Simulation summary

Q: What does MACE-MPA-0 (machine-learned potential) give for Y2O in Fddd, orthorhombic?
A: The max. Γ phonon freq. (computed cell) is 294.5 1/cm.

Task: estimate the DFT-HSE06 result for TaRu2Ti in Fm-3m, cubic (remark: doubtful: it includes the strain energy of another functional's geometry).
Answer: formation energy per atom -0.75 eV atom⁻¹

Q: What does GFN1-xTB (tight binding) give for Si5C in I-4m2, tetragonal?
A: The mean density of states in a window of roughly ±0.2 eV centred on EF is 0.065 states/eV per atom.

Q: What does DFT-HSE06 give for FeCd2Ag in P4/mmm, tetragonal (+3% biaxial strain in the (001) plane, other dimensions held)?
A: The lowest zone-centre optic mode frequency (negative when imaginary) is 67.06 1/cm.

Task: estimate the PET-OMat-S (machine-learned potential) result for CsAgH3 in I4/mmm (remark: without LO-TO splitting).
Answer: highest Γ-point phonon frequency 1674 1/cm

Q: What does PET-OMat-S (machine-learned potential) give for BaAgSn in P4/nmm, tetragonal?
A: The second-order elastic constant C44 is 9.77 GPa, the Hill-averaged Poisson ratio is 0.320, the polycrystalline longitudinal sound velocity is 2.762 km s⁻¹, the transverse wave speed cT in a polycrystalline solid is 1.420 km s⁻¹ and the ΘD (elastic) is 148.5 K.

Q: What does DFT-PBEsol give for LiTiIrSn in F-43m, cubic (remark: doubtful)?
A: The static εr is 31.8.

Task: estimate the DFT-PBEsol result for NaCeS2 in R-3m, rhombohedral.
Answer: largest local spin magnetic moment μ_spin 0.885 μ_B

Task: estimate the MACE-MPA-0 (machine-learned potential) result for Hf5Hg in P4/mmm.
Answer: formation energy per atom -0.03 eV atom⁻¹

As measured, unstrained LaH2 (Fm-3m) has a volume of 15.09 Å³/atom (diffraction).
Q: What does DFT-HSE06 give for fluorite-type lanthanum dihydride in Fm-3m, cubic (+1% biaxial strain in the (110) plane)?
A: The volume is 15.3 Å³ per atom.

Task: estimate the TM result for Al2Ga2SnAs2Se in C2.
Answer: CBM effective mass 0.11 m0

Q: What does DFT-r2SCAN give for Zn4IrCu in I4/mmm, tetragonal?
A: The lowest zone-centre optic mode frequency (negative when imaginary) is 57.10 1/cm.

Q: What does DFT-r2SCAN give for SnSi3O8 in P2/m?
A: The lowest zone-centre optic mode frequency (negative when imaginary) is 180.6 1/cm, the average κL at 300 K is 31.66 W/m-K and the average lattice thermal conductivity of the isotopically pure crystal at 300 K is 32.63 W/m-K.

Q: What does DFT-HSE06 give for Co5Al3 in Im-3m, cubic?
A: The volume is 12.0 Å³ per atom.

Task: estimate the DFT-PBEsol result for ordered Cs2Mo0.5W0.5O2S2 in C2, monoclinic.
Answer: transverse wave speed cT in a polycrystalline solid 1.157 km s⁻¹ and ΘD (elastic) 126.5 K

Task: estimate the DFT-r2SCAN result for Mg2HfS3O in Cm.
Answer: lowest zone-centre optic mode frequency (negative when imaginary) 87.08 1/cm, mean high-frequency relative permittivity 4.488 and orientationally averaged refractive index in the long-wavelength limit 2.119

Task: estimate the DFT-PBEsol result for NaSrP in P-62m, hexagonal.
Answer: ΘD (elastic) 350.5 K

Task: estimate the SevenNet-l3i5 (machine-learned potential) result for SrCuIn2Ge in I4mm, tetragonal.
Answer: lowest zone-centre optic mode frequency (negative when imaginary) 42.28 1/cm

Task: estimate the PET-MAD-S 1.6 (machine-learned potential) result for SrBiBS4 in C2/m, monoclinic.
Answer: volume 23.8 Å³ per atom

Q: What does DFT (LDA) give for α-germanium(II) telluride in R3m, rhombohedral (+1% uniaxial strain along [1-100], other dimensions held)?
A: The energy relative to the unstrained structure is 0.884 meV per atom and the σ (uniaxial, tension positive) is 1.065 GPa.

Task: estimate the PBE0-1/3 result for TaNiGa in F-43m, cubic.
Answer: calculated VBM–CBM gap 1.25 eV

Task: estimate the DFT-PBEsol result for Ti2CuB2 in Cmmm.
Answer: bulk modulus K 200 GPa

Q: What does DFT-HSE06 give for BaCu2Ni in R3m, rhombohedral?
A: The formation energy per atom is 0.01 eV atom⁻¹.

Task: estimate the PET-OMat-S (machine-learned potential) result for ordered Ge0.25Si0.75 in P-4m2, tetragonal (+1.5% shear strain between [100] and [001]).
Answer: energy relative to the unstrained structure 1.109 meV per atom and τ_shear 1.079 GPa